Formula  Theory  Calculated Eg (direct) [eV]  experiment
wurtzite InP  AM05  0.733  InP (P63mc): band gap = 1.42 eV (nanostructure, 300 K, photoluminescence)